Q: What does HSE12s give for a neutral vacancy on the P sublattice (6-fold site) in scandium nickel phosphide Sc3Ni4P4 in C2/m, no. 12 (33-atom cell)?
A: The D(E) averaged from about 0.4 eV below to about 0.4 eV above EF is 0.276 states/eV per atom.

Q: What does HSE06 give for Ge substituting for Ga in PdNiGa in P4/nmm (1 in 8)?
A: The D(E) averaged from about 0.4 eV below to about 0.4 eV above EF is 0.344 states/eV per atom.

Q: What does rVV10 give for Cd replacing Ag in intermetallic SrMg4AgZn2 in R-3m, no. 166 (25% Cd)?
A: The D(E) averaged from about 0.4 eV below to about 0.4 eV above EF is 0.434 states/eV per atom.

Q: What does r2SCAN+D3(BJ)-ATM give for the strontium niobium titanium oxide Sr3NbTi2O9 in P-3m1, no. 164?
A: The D(E) averaged from about 0.4 eV below to about 0.4 eV above EF is 0.192 states/eV per atom.

Q: What does MGGAC give for intermetallic Ag6Cu in R-3, no. 148?
A: The D(E) averaged from about 0.4 eV below to about 0.4 eV above EF is 0.263 states/eV per atom.

Task: estimate the LDA result for Co2B in I4/mcm.
Answer: D(E) averaged from about 0.4 eV below to about 0.4 eV above EF 1.115 states/eV per atom, spin polarization around the Fermi energy -42.83 % and highest spin moment of any atom 0.830 μB
In the lab, it shows an ordered moment of 0.81 μB (single crystal, for Co, magnetometry).

Task: estimate the HSE12 result for Pb replacing Si (5-fold site) in calcium copper silicide CaCu4Si3 in P4/mmm, no. 123 (1 in 12).
Answer: D(E) averaged from about 0.4 eV below to about 0.4 eV above EF 0.256 states/eV per atom

Task: estimate the r2SCAN result for Ti5C4N in Immm, no. 71.
Answer: D(E) averaged from about 0.4 eV below to about 0.4 eV above EF 0.188 states/eV per atom

Task: estimate the PBEsol result for a neutral vacancy on the Co sublattice (site 2 of 2) in intermetallic Co2PdNi in I-4m2, no. 119 (32-atom cell).
Answer: D(E) averaged from about 0.4 eV below to about 0.4 eV above EF 1.163 states/eV per atom, spin polarization around the Fermi energy -68.60 %, net spin magnetisation per cell 34.42 μB and highest spin moment of any atom 1.878 μB

Task: estimate the PBEsol result for NbGeAs in P4/nmm, no. 129.
Answer: D(E) averaged from about 0.4 eV below to about 0.4 eV above EF 0.279 states/eV per atom

Task: estimate the WC result for a neutral Zn self-interstitial in intermetallic SrZn3Ga in I4mm, no. 107 (25-atom cell).
Answer: D(E) averaged from about 0.4 eV below to about 0.4 eV above EF 0.375 states/eV per atom

Task: estimate the r2SCAN+rVV10 result for Ga replacing Fe in iron zinc tin oxide FeZnSn2O6 in R3, no. 146 (1 in 4) (remark: doubtful: the cells may differ in a second way, such as a distortion that only some of them made, so their differences needn't come from the stated change).
Answer: D(E) averaged from about 0.4 eV below to about 0.4 eV above EF 0.076 states/eV per atom, spin polarization around the Fermi energy -53.66 %, net spin magnetisation per cell 11.94 μB and highest spin moment of any atom 3.497 μB

Q: What does BLYP give for Ti2AlN MAX phase?
A: The D(E) averaged from about 0.4 eV below to about 0.4 eV above EF is 0.453 states/eV per atom.

Q: What does r2SCAN give for Al replacing Ga (5-fold site) in intermetallic TbGa6 in P4/nbm, no. 125 (1 in 24) (remark: doubtful: the cells may be in different spin or electronic states, so their differences needn't come from the stated change)?
A: The D(E) averaged from about 0.4 eV below to about 0.4 eV above EF is 0.457 states/eV per atom, the spin polarization around the Fermi energy is -62.17 %, the net spin magnetisation per cell is 23.86 μB and the highest spin moment of any atom is 5.837 μB.

Q: What does r2SCAN-L give for Cu substituting for Al in hcp Al in P63/mmc (1 in 36) (remark: doubtful)?
A: The D(E) averaged from about 0.4 eV below to about 0.4 eV above EF is 0.377 states/eV per atom.

Q: What does PBEsol give for intermetallic Zr2TiMoZn2 in Cmmm, no. 65?
A: The D(E) averaged from about 0.4 eV below to about 0.4 eV above EF is 0.829 states/eV per atom, the G_VRH is 49.43 GPa, the Hill-averaged Young's modulus is 131.7 GPa, the maximum zone-centre vibrational frequency of the computational cell is 268.3 1/cm, the ΔE_mix vs. Cmmm Ti3MoZn2 and Cmmm Zr3MoZn2 is -0.120 meV/atom and the polycrystalline Poisson's ratio ν (Hill average) is 0.332.

Task: estimate the HSE06 result for a neutral vacancy on the Ni sublattice (next to 8 Al, 5 Ni and 1 Ru) in intermetallic RuCo2Ni3Al6 in Pmm2, no. 25 (24-atom cell).
Answer: D(E) averaged from about 0.4 eV below to about 0.4 eV above EF 0.259 states/eV per atom and spin polarization around the Fermi energy 2.09 %

Task: estimate the r2SCAN+SOC result for a neutral Zn-on-La antisite defect in intermetallic BaLa2Zn3 in P4/mmm, no. 123 (24-atom cell).
Answer: D(E) averaged from about 0.4 eV below to about 0.4 eV above EF 0.844 states/eV per atom

Q: What does PBEsol give for Zr replacing Y (13-fold site) in intermetallic MgY2 in P4/mmm, no. 123 (1 in 16)?
A: The D(E) averaged from about 0.4 eV below to about 0.4 eV above EF is 1.229 states/eV per atom.

Task: estimate the r2SCAN+rVV10 result for substitutional vanadium in bcc Fe (1 in 32) (remark: doubtful).
Answer: D(E) averaged from about 0.4 eV below to about 0.4 eV above EF 0.706 states/eV per atom, spin polarization around the Fermi energy -55.79 %, net spin magnetisation per cell 78.01 μB and highest spin moment of any atom 2.781 μB

Task: estimate the vdW-DF3-opt1 result for LaZnAl in Pnma.
Answer: D(E) averaged from about 0.4 eV below to about 0.4 eV above EF 0.599 states/eV per atom

Q: What does HSE06 give for a neutral Ge-on-Te antisite defect (next to 3 Ag and 3 Sb) in Ag4GeSb3Te8 in R-3m, no. 166 (32-atom cell)?
A: The D(E) averaged from about 0.4 eV below to about 0.4 eV above EF is 0.288 states/eV per atom.

Task: estimate the r2SCAN result for a neutral vacancy on the Al sublattice (next to 2 Ag, 4 Al, 1 Co and 3 Ru) in intermetallic Ru3CoAgAl5 in Cm, no. 8 (30-atom cell).
Answer: D(E) averaged from about 0.4 eV below to about 0.4 eV above EF 0.394 states/eV per atom, spin polarization around the Fermi energy -19.09 %, net spin magnetisation per cell 8.102 μB and highest spin moment of any atom 2.256 μB

Q: What does r2SCAN+rVV10 give for intermetallic CoPt4Cu7 in P2/m, no. 10?
A: The D(E) averaged from about 0.4 eV below to about 0.4 eV above EF is 0.481 states/eV per atom, the spin polarization around the Fermi energy is -13.48 % and the highest spin moment of any atom is 2.184 μB.

Q: What does LDA give for LaY4Se5 in R-3m?
A: The D(E) averaged from about 0.4 eV below to about 0.4 eV above EF is 0.488 states/eV per atom.

Task: estimate the r2SCAN+SOC result for Hg replacing Ga in ordered YZn2Ga0.5Al1.5 in P-4m2, no. 115 (1 in 4).
Answer: D(E) averaged from about 0.4 eV below to about 0.4 eV above EF 0.251 states/eV per atom

Q: What does HSE06 give for Ni5SbGe2S8 in P1, no. 1 (close pair)?
A: The D(E) averaged from about 0.4 eV below to about 0.4 eV above EF is 0.427 states/eV per atom.

Task: estimate the PBEsol result for a neutral vacancy on the Zr sublattice (3-fold site) in zirconium sulfide Zr5S2 in P-1, no. 2 (28-atom cell).
Answer: D(E) averaged from about 0.4 eV below to about 0.4 eV above EF 0.778 states/eV per atom

Q: What does optB88-vdW give for Ta substituting for V (site 3 of 3) in V10Si6C in P-31m (1 in 20)?
A: The D(E) averaged from about 0.4 eV below to about 0.4 eV above EF is 0.701 states/eV per atom.

Task: estimate the r2SCAN result for As replacing Te (site 5 of 5) in Zr4SnSe5Te5 in P3m1, no. 156 (1 in 15).
Answer: D(E) averaged from about 0.4 eV below to about 0.4 eV above EF 0.226 states/eV per atom

Task: estimate the HSE12 result for Fe substituting for W (next to 4 V and 4 W) in NbVW2 in F-43m (12.5% Fe).
Answer: D(E) averaged from about 0.4 eV below to about 0.4 eV above EF 0.508 states/eV per atom

Task: estimate the PBEsol result for a neutral Ga vacancy in Ag9Ga2Sn in P4/mmm (24-atom cell) (remark: doubtful).
Answer: D(E) averaged from about 0.4 eV below to about 0.4 eV above EF 0.326 states/eV per atom